DFT results

When Ti2S2TeSe [Pmc21, orthorhombic] is calculated with rev-vdW-DF2, the volume per atom is 21.9 A^3/atom. When LiHg2AlSe4 [I-4] is calculated with PET-OMat-S+D3(BJ) (machine-learned potential), the volume per atom is 25.6 A^3/atom. We ran GGA-PBEsol on Na2Ge2Se5 [P21/c] and found that its volume per atom is 28.1 A^3/atom. Measurements on Na2Ge2Se5 (Pna21) find a volume of 26.54 Å³/atom (293 K, diffraction). We ran DFT-LDA on lithium niobate-type zinc metagermanate ((11-20) biaxial strain, ε = -2.4%) and found that its volume per atom is 9.2 A^3/atom. When Sc4TeSe5 [C2, monoclinic] is calculated with HSE06 hybrid DFT, the volume per atom is 25.2 A^3/atom. We ran r2SCAN meta-GGA on Sc2SbSe [Pmmn, orthorhombic] and found that its volume per atom is 23.4 A^3/atom. We ran GGA-PBEsol on Sc3CoPt2 [P4/mmm] (at 12 GPa) and found that its volume per atom is 15.3 A^3/atom. When Ru2CuAl6 intermetallic [C2/c, monoclinic] (-0.5% uniaxial strain parallel to [010]) is calculated with r²SCAN+D3(BJ), the volume per atom is 16.2 A^3/atom. When Be2NiPdO6 [R3] is calculated with r2SCAN meta-GGA, the volume per atom is 8.9 A^3/atom. We ran PET-OMat-S (machine-learned potential) on NbCrMo2C2N2 [P-3m1, trigonal] (+3% uniaxial strain parallel to [11-20]) and found that its volume per atom is 10.2 A^3/atom. We ran SCAN+rVV10 on Ba2IrZnS6 [Fm-3m] and found that its volume per atom is 21.9 A^3/atom. We ran r2SCAN meta-GGA on Cu4I3Cl [P-43m, cubic] and found that its volume per atom is 25.2 A^3/atom. When Zn3SnSe2Te2 [P4/mmm, tetragonal] is calculated with r2SCAN meta-GGA, the volume per atom is 23.6 A^3/atom. We ran PET-OMat-S+D3(BJ) (machine-learned potential) on silica [P1, triclinic] (+2% uniaxial strain parallel to [100]) and found that its volume per atom is 17.4 A^3/atom. Experiment gives unstrained SiO2 (P1) a volume of 14.74 Å³/atom (diffraction). When Nb2Sn3Pb intermetallic [Fdd2, orthorhombic] is calculated with r2SCAN meta-GGA, the volume per atom is 23.0 A^3/atom. We ran PET-OMAD-S+D3(BJ) (machine-learned potential) on SeO2 [Pmc21] and found that its volume per atom is 13.5 A^3/atom. Experimentally, SeO2 (P42/mbc) has a volume of 14.75 Å³/atom (286 K, diffraction). When Cu2HgSiO4 [Pmn21, orthorhombic] (-2.25% uniaxial strain parallel to [010]) is calculated with GGA-PBEsol, the volume per atom is 11.8 A^3/atom. We ran HSEsol on NbAuGa intermetallic [P-6m2, hexagonal] and found that its volume per atom is 16.3 A^3/atom. We ran SCAN+rVV10 on CrAl [P4/nmm] and found that its volume per atom is 12.7 A^3/atom. We ran GGA-PBEsol on Ba4AsCl5 [Immm, orthorhombic] and found that its volume per atom is 35.0 A^3/atom. When Ga7P6Sb [R3m] is calculated with GGA-PBEsol, the volume per atom is 21.2 A^3/atom. We ran r²SCAN+D3(BJ) on NbW3Se6Te2 [P3m1] and found that its volume per atom is 22.0 A^3/atom. We ran MACE-MPA-0 (machine-learned potential) on ScRe5 intermetallic [C2/m, monoclinic] and found that its volume per atom is 15.5 A^3/atom. When Al6N2P3As [P3m1, trigonal] ((0001) biaxial strain, ε = +2%) is calculated with DFT-LDA, the volume per atom is 17.4 A^3/atom.